DFT results

| crystal | symmetry | system | experiment | functional | remark | V/N [Å³ per atom] |
|---|---|---|---|---|---|---|
| TaSb4 | C2/c | - | - | HSE06 | - | 28 |
| Ag2HgCl2Br2 | C2 | - | - | MACE-MPA-0 (machine-learned potential) | - | 33 |
| SrPdP | I41md | uniaxially strained by -1.5% along [100] | - | MS2 | - | 21 |
| La2Ge2Te | R-3m | - | - | LDA | - | 27 |
| In2SnTeO8 | Cmmm | at 2 GPa | - | r²SCANh | - | 12 |
| Ag2SbTe | P-6m2 | - | - | HSE06 | - | 24 |
| Cu2IrMg | P4/mmm | - | - | HSE03 | - | 14 |
| InGeSb | Cm | - | - | HSE06 | - | 25 |
| CdRh2In | Fm-3m | - | - | HISS | - | 16 |
| YGa | Cmcm | - | volume 23.79 Å³/atom (diffraction) | PET-OMAD-S (machine-learned potential) | - | 23 |
| rubidium hexafluorotantalate (RbTaF6) | Fm-3m | uniaxially strained by +1% along [111] | - | vdW-DF-C09 | - | 24 |
| LaTa2Ir2 | I4/mmm | - | - | r2SCAN | - | 21 |
| Hg2AuCu | P4/mmm | - | - | r²SCAN+SOC | - | 18 |
| diantimony trioxide (Sb2O3) | P21/c | ε_biax = -1.2% in the (010) plane | unstrained Sb2O3 (Fd-3m): volume 17.17 Å³/atom (diffraction) | LDA | - | 15 |
| ordered Hf0.25Zr0.25Ti0.5Si | Pm | - | - | AM05 | - | 16 |
| Y2CuAgSn | Amm2 | at 6 GPa | - | LDA | - | 20 |
| MgZnSe2 | R3m | - | - | optPBE-vdW | - | 25 |
| CaSnS2 | P4/mmm | -1.5% biaxial strain in the (001) plane | - | PBEsol | - | 23 |
| Mg2SiTe2Se2 | Fmm2 | - | - | PBEsol | - | 30 |
| Zr3PdPt2Zn3In3 | Imm2 | - | - | PET-OMAD-S (machine-learned potential) | - | 18 |
| ZrCu3 | P63/mmc | - | - | EAM (force field) | doubtful: it relaxed to a cell whose proportions differ from the given one's by over 8% | 14 |
| In5N2As2Sb | R3m | - | - | r2SCAN | - | 24 |
| K3RbCl4F4 | Amm2 | - | - | PET-MAD-S 1.6 (machine-learned potential) | - | 23 |
| SrCuBi | I41md | - | - | HSE06 | - | 28 |